Computed values

When RhSrBaGe (space group R3m) is calculated with DFT-PBEsol, the cell volume per atom is 34 Å3/atom.
We ran r²SCAN+D3(BJ)-ATM+SOC on Hg$_{3}$As$_{2}$BrCl (space group P1) and found that its enthalpy of formation is -0.4 eV/atom.
When PtSSe (space group C2/m) (+2.4% biaxial strain in the (100) plane, other dimensions held) is calculated with r²SCAN+D3(BJ), the average nearest-neighbor distance is 2.443 Å, the distance from selenium to the closest atom in its first coordination shell is 2.516 Å and the longest center-to-vertex distance in the Se coordination polyhedron is 2.530 Å.
When BiSbOS$_{2}$ (space group P4/nmm) is calculated with r²SCAN+D3(BJ), the lattice constant a is 3.890 Å, the lattice constant c is 13.70 Å, the calculated density is 6.580 g/cc and the average nearest-neighbor distance is 2.440 Å.
We ran DFT-PBEsol on VTiGe (space group Pmm2) and found that its lowest zone-centre optic mode frequency (negative when imaginary) is 103.0 1/cm, its dimensionless electron–phonon coupling λ$_{el}$-ph is 0.268 and its average distance an electron travels between collisions at 300 K is 5.775 nm.
When ScCaSb (space group I4/mmm) is calculated with DFT-r2SCAN, the stiffness matrix element C33 is 109.2 GPa, the stiffness matrix element C44 is 30.16 GPa, the Poisson's ratio ν$_{H}$ in the Hill approximation is 0.247, the longitudinal wave speed c$_{L}$ in a polycrystal is 4.788 km s⁻¹, the polycrystalline transverse sound velocity is 2.774 km s⁻¹ and the Debye temperature derived from elastic moduli is 302.9 K.
We ran DFT-r2SCAN on scheelite lutetium niobate (-0.5% isotropic strain within the (001) plane) (remark: without LO-TO splitting) and found that its highest Γ-point phonon frequency is 804 1/cm.
We ran DFT-r2SCAN on Sn$_{2}$Au$_{2}$Ba (space group P2$_{1}$/m) and found that its G$_{VRH}$ is 21.48 GPa, its Young's modulus (Voigt–Reuss–Hill average) is 58.16 GPa, its Poisson's ratio ν$_{H}$ in the Hill approximation is 0.354, its longitudinal wave speed c$_{L}$ in a polycrystal is 3.127 km s⁻¹, its polycrystalline transverse sound velocity is 1.488 km s⁻¹ and its Debye temperature derived from elastic moduli is 167.6 K.
We ran BEEF-vdW on ruthenium tetroxide (space group C2/c) (at 3 GPa) and found that its cell volume per atom is 15 Å3/atom.
We ran DFT-PBEsol on PdNb$_{2}$Si$_{2}$ (space group Immm) (-0.75% uniaxial strain parallel to [100]) and found that its lowest zone-centre optic mode frequency (negative when imaginary) is 107.1 1/cm.
When InKTe$_{2}$ (space group I$\bar{4}$m2) is calculated with DFT-PBEsol, the cell volume per atom is 35 Å3/atom. When InKTe2 (I4/mcm) is measured, the volume is 33.53 Å³/atom (diffraction).
When Pb4Ge3Sn (space group P3m1) is calculated with DFT-r2SCAN, the enthalpy of formation is 0.3 eV/atom.
We ran DFT-r2SCAN on NbTiBa$_{2}$O$_{6}$ (space group Fm$\bar{3}$m) (at 2 GPa) and found that its DOS within ~0.2 eV of E$_{F}$ is 0.218 states/eV per atom.
When Co6Zn3SnPb2 (space group Immm) is calculated with DFT-r2SCAN, the cell volume per atom is 14 Å3/atom.
When Rb3YI6 (space group R-3) is calculated with HSE03 (remark: doubtful), the hole effective mass m$_{h}$* harmonically averaged over directions is 1.047 m_0.
We ran MACE-MPA-0 (machine-learned potential) on Pd$_{2}$Ta (space group Cmcm) (remark: doubtful) and found that its cell volume per atom is 16 Å3/atom. Experimentally, Pd2Ta (Immm) has a volume of 15.36 Å³/atom (diffraction).